Simulation summary

Crystal; Symmetry; Case; Functional; Remark; Calculated VBM–CBM gap [eV]; measured
rhombohedral Al4C3; -; under uniaxial strain of +2% in the [11-20] direction; PBEsol; -; 0.99; unstrained Al4C3 (R-3m): band gap = 2.0 eV (approximate value)
monoclinic La2Ti2SiO9; No. 12; -; BEEF-vdW; -; 2.54; -
monoclinic Li2ZnBrCl3; No. 8; -; DD-r2SCANH+SOC; -; 7.49; -
tetragonal Ge2C; No. 119; -; HSE06; doubtful; 0.39; -
tetragonal ordered Ga0.25Al0.75N; No. 115; (100) biaxial strain, ε = +1%; EV93; -; 3.46; Ga0.25Al0.75N (alloy, wurtzite, P63mc): band gap = 5.25 eV (film, 300 K, deep-UV photoluminescence)
orthorhombic RbH2I; No. 59; -; r2SCAN+D3(BJ); -; 5.03; -
KIrS2; R3m; -; HSE06; -; 2.30; -
MgZnSeTe; R3m; +1.6% biaxial strain in the (0001) plane, other dimensions held; HSE06; -; 2.40; -
cubic NiSnGe; No. 216; -; LDA; -; 0.00; -
rhombohedral AsSb3Se2Te4; No. 160; -; MN15; -; 1.24; -
rhombohedral Ti2CS; No. 160; lattice fixed to that of Hf2CS; WC; -; 0.00; unstrained Ti2CS (MAX phase, P63/mmc): band gap = 0 eV (a metal, no gap)
tetragonal Rb4K2OTe2; No. 139; -; r2SCAN+D3(BJ)-ATM; -; 1.90; -